Computed values

Task: estimate the r²SCAN+rVV10 result for GaTe (R-3m).
Answer: band gap pressure coefficient -218 meV/GPa, calculated volume deformation potential of the band gap aV 5.09 eV, calculated change in the smallest direct energy gap per unit volumetric strain 0.40 eV and bulk modulus under hydrostatic loading 23.4 GPa
In experiments on GaTe (C2/m), the bulk modulus is 36.1 GPa (high-pressure diffraction).

Q: What does r²SCAN+U give for MgMnP2O7 (C2)?
A: The band gap pressure coefficient is 5.3 meV/GPa, the calculated volume deformation potential of the band gap aV is -0.66 eV, the calculated change in the smallest direct energy gap per unit volumetric strain is -0.67 eV, the d ln μ/d ln V of the magnetic moment μ is 0.02 and the bulk modulus under hydrostatic loading is 124 GPa.

Task: estimate the r2SCAN meta-GGA result for aluminate sodalite Sr4Al6O12Se.
Answer: band gap pressure coefficient 58.7 meV/GPa, calculated volume deformation potential of the band gap aV -5.17 eV, calculated change in the smallest direct energy gap per unit volumetric strain -5.18 eV and bulk modulus under hydrostatic loading 88.1 GPa

Q: What does r²SCAN+rVV10 give for NbOF3 (Cmcm)?
A: The band gap pressure coefficient is -2.0 meV/GPa, the calculated volume deformation potential of the band gap aV is 0.08 eV, the calculated change in the smallest direct energy gap per unit volumetric strain is 0.08 eV and the bulk modulus under hydrostatic loading is 40.7 GPa.

Task: estimate the r2SCAN meta-GGA result for sulvanite Cu3VS4 (P-43m).
Answer: band gap pressure coefficient 13.4 meV/GPa, calculated volume deformation potential of the band gap aV -0.62 eV, calculated change in the smallest direct energy gap per unit volumetric strain -1.19 eV and bulk modulus under hydrostatic loading 46.7 GPa

Q: What does r²SCAN+rVV10 give for Tl2O (R-3m)?
A: The band gap pressure coefficient is -84.3 meV/GPa, the calculated volume deformation potential of the band gap aV is 2.30 eV, the calculated change in the smallest direct energy gap per unit volumetric strain is 1.64 eV and the bulk modulus under hydrostatic loading is 27.3 GPa.

Q: What does r²SCAN+rVV10 give for C10H8N2O4Zn (P-1)?
A: The band gap pressure coefficient is 16.8 meV/GPa, the calculated volume deformation potential of the band gap aV is -0.26 eV, the calculated change in the smallest direct energy gap per unit volumetric strain is -0.26 eV and the bulk modulus under hydrostatic loading is 15.2 GPa.

Q: What does r2SCAN meta-GGA give for SrBiVO5 (P-1)?
A: The band gap pressure coefficient is -42.4 meV/GPa, the calculated volume deformation potential of the band gap aV is 1.64 eV, the calculated change in the smallest direct energy gap per unit volumetric strain is 2.65 eV and the bulk modulus under hydrostatic loading is 38.7 GPa.

Task: estimate the r2SCAN meta-GGA result for Rb2BaMo2O8 (R-3m).
Answer: band gap pressure coefficient 0.5 meV/GPa, calculated volume deformation potential of the band gap aV -0.02 eV, calculated change in the smallest direct energy gap per unit volumetric strain -0.10 eV and bulk modulus under hydrostatic loading 37.4 GPa

Q: What does r²SCAN+rVV10 give for C14H8Cl2O2 (P2/c)?
A: The band gap pressure coefficient is -41.5 meV/GPa, the calculated volume deformation potential of the band gap aV is 0.50 eV, the calculated change in the smallest direct energy gap per unit volumetric strain is 0.50 eV and the bulk modulus under hydrostatic loading is 12.1 GPa.

Task: estimate the r2SCAN meta-GGA result for Ag2InF5 (Cmcm).
Answer: band gap pressure coefficient -83.9 meV/GPa, calculated volume deformation potential of the band gap aV 3.69 eV, calculated change in the smallest direct energy gap per unit volumetric strain 2.64 eV and bulk modulus under hydrostatic loading 44.0 GPa

Q: What does r2SCAN meta-GGA give for SrCa3IrO6 (C2)?
A: The band gap pressure coefficient is -13.3 meV/GPa, the calculated volume deformation potential of the band gap aV is 1.52 eV, the calculated change in the smallest direct energy gap per unit volumetric strain is 1.17 eV, the d ln μ/d ln V of the magnetic moment μ is 0.30 and the bulk modulus under hydrostatic loading is 115 GPa.